| Crystal | Symmetry | Case | Theory | Remark | Result | lab value |
|---|---|---|---|---|---|---|
| AlMnRuTi | F4̄3m | (110) surface, slab thickness = 4.2 Å | DFT-PBEsol | doubtful | ⟨dNN⟩ 2.453 angstrom; film thickness (nucleus to nucleus) 2.510 angstrom; min. internuclear distance 2.413 angstrom | - |
| Nb2Rh | I4/mcm | (101) surface, 6.0 Å film | DFT-PBEsol | - | density of states N(E) averaged over approximately EF ± 0.2 eV 1.071 states/eV per atom | - |
| SrAgP | P63/mmc | - | PET-OMAD-S+D3(BJ) (machine-learned potential) | - | formation energy from the elements -0.82 eV/atom | - |
| CdZnSe2 | R3m | - | vdW-DF-cx | - | calculated maximum gap around the Fermi energy 0.761 eV; calculated HOMO-LUMO energy gap ΔEHL 0.761 eV | CdZnSe2 (alloy, F-43m): band gap 2.1 eV (experimental value quoted from Adachi's 2009 compilation) |